* Co3Ta (I4/mmm): PBEsol D_calc 12.79 g/cm3, average nearest-neighbor distance 2.534 Å, a-axis length 3.599 Å, lattice parameter c 14.34 Å, average Co-site bond length (12 nearest neighbors) 2.542 Å; vs observed: Co3Ta (α, Cu3Au type, Pm-3m): density 12.25 g/cm³ (X-ray density, metastable phase, X-ray diffraction)
* M-Nb2O5, +1% uniaxial deformation along [110]: PBEsol V/N 14.2 Å^3/atom; vs observed: unstrained Nb2O5 (I4/mmm): volume 14.29 Å³/atom (diffraction)
* Fe5V (Cmmm): PBEsol+DMFT maximum PM-phase persistent d-shell moment 1.895 Bohr magnetons, highest instantaneous on-site magnetic moment of the d electrons 2.403 Bohr magnetons
* CoMo5Nb6 (Immm): PET-OMat-S (machine-learned potential) V/N 16.6 Å^3/atom
* Y3CoAl3Si2 (P-62m): r2SCAN+rVV10 formation energy per atom -0.75 eV/atom
* Cu2Ga4VZr (P4mm): r²SCAN C33 173.7 GPa, C44 76.57 GPa, VRH Poisson's ratio 0.258, polycrystalline longitudinal sound velocity 5.353 km s⁻¹, shear sound speed (polycrystalline) 3.056 km s⁻¹, θD from the mean sound velocity 408.5 K
* Ni7Cu2 (P-31m): r²SCAN lowest zone-center optical phonon frequency (negative if imaginary) 118.5 1/cm
* Cu4ScYZr6 (I4mm): r²SCAN average DOS within approximately ±0.4 eV of the Fermi level 0.881 states/eV per atom
* Cu5SiSn (P4/mmm): LDA (remark: doubtful: it includes the strain energy of another functional's geometry) formation energy per atom 0.06 eV/atom
* C4H8N2OS (P21/c), at 2 GPa: PET-OMAD-S+D3(BJ) (machine-learned potential) lowest zone-center optical phonon frequency (negative if imaginary) 59.69 1/cm
* O2Rb5RhSe (P4/mmm): BEEF-vdW C44 7.40 GPa, maximum local spin moment 1.343 Bohr magnetons, VRH Poisson's ratio 0.286, polycrystalline longitudinal sound velocity 3.047 km s⁻¹, shear sound speed (polycrystalline) 1.667 km s⁻¹, θD from the mean sound velocity 169.9 K
* Co4PbSc5 (P4/mmm): PBEsol a-axis length 3.076 Å, lattice parameter c 17.39 Å, D_calc 6.739 g/cm3, average nearest-neighbor distance 2.696 Å